cubic zirconium(III) nitride; PW91; atomic volume 12.2 Å3/atom; vs experiment: volume = 11.99 Å³/atom (diffraction)
AlAu2V9 (Pmmm, No. 47); PBE; atomic volume 14.2 Å3/atom
Zn3YPAs2 (P-6m2, No. 187), +1.5% biaxial strain in the (11-20) plane; LDA; atomic volume 25.0 Å3/atom
zincblende gallium(III) antimonide; PBE+D3(BJ); atomic volume 28.8 Å3/atom
Sn4Al4Co4Y (I4/mmm, No. 139); PBE; atomic volume 16.4 Å3/atom
CdPb3Te4 (Imma, No. 74); PET-OMAD-S (machine-learned potential); atomic volume 31.9 Å3/atom
Mo3WS3Se5 (P3m1, No. 156), -1.2% biaxial strain in the (0001) plane; GFN1-xTB (tight binding) (remark: doubtful: it relaxed to a cell whose proportions differ from the given one's by over 8%); atomic volume 18.4 Å3/atom
PdPTe (Cm, No. 8); MACE-MPA-0 (machine-learned potential) (remark: doubtful: it relaxed to a cell whose proportions differ from the given one's by over 8%); atomic volume 20.0 Å3/atom